Computed values

formula	symmetry	system	theory	remark	result	measured
MgLaBa10	I4/mmm	-	r²SCAN	without LO-TO splitting	highest-frequency Γ mode without LO–TO splitting 113 cm-1	-
wurtzite InP	P63mc	+4.5% shear strain between [11-20] and [0001]	PET-OMAD-S (machine-learned potential)	without LO-TO splitting	highest-frequency Γ mode without LO–TO splitting 322 cm-1	unstrained InP (zinc blende (B3), F-43m): highest zone-centre phonon 306.9 cm⁻¹ (confocal micro-Raman)
NbSrNO2	I4cm	+1% uniaxial strain along [110]	HSE06	-	mean transverse normal strain -0.330 %	-
Cr3MoRu2	R-3m	-	HSE12s	-	volume 13 Å³ per atom	-
AlBN2	P-4m2	at 2.5 GPa	r²SCAN	without LO-TO splitting	highest-frequency Γ mode without LO–TO splitting 1096 cm-1	-
AlCuRh2	P4/mmm	-	r²SCAN	-	formation energy per atom -0.6 eV/atom	-
IrYP	P-62m	-	PBEsol	-	elastic constant C33 289.1 GPa; elastic constant C44 48.94 GPa; Voigt-Reuss-Hill Poisson ratio ν_VRH 0.361; longitudinal wave velocity of the polycrystalline aggregate 4.885 km/s; isotropic aggregate V_S 2.276 km/s; Θ_D (elastic) 299.4 K	-
IrSr2H5	I4mm	+2.4% uniaxial strain along [001]	PBEsol+D3(BJ)	-	lowest optical phonon frequency at Γ (imaginary shown as negative) 119.2 cm-1	-
Cs4Au2SbP	Amm2	-	r²SCAN+rVV10+SOC	-	volume 37 Å³ per atom	-
Cu6PdRh	P4/mmm	on the lattice of RhNiCu6	GAM	doubtful	electronic density of states near the Fermi level (within about 0.2 eV) 0.616 states/eV per atom	-
CO2	P43212	-	PBEsol	without LO-TO splitting	highest-frequency Γ mode without LO–TO splitting 1242 cm-1	CO2 (alpha-CO2 (cubic), Pa-3): highest zone-centre phonon 2344 cm⁻¹ (film, 65 K, infrared transmission spectroscopy)
CaCuO2	P4/mmm	+1.5% uniaxial strain along [110]	r²SCAN	-	lattice parameter a 3.854 angstrom; unit-cell parameter c 3.159 angstrom; ρ 4.801 g/cm3; average nearest-neighbor distance ⟨d_NN⟩ 2.068 angstrom; shortest bond length from O to its first coordination sphere 1.927 angstrom; longest O–X distance (X = first-shell neighbor) 1.927 angstrom	unstrained CaCuO2 (tetragonal, P4/mmm): a = 3.85, c = 3.16 Å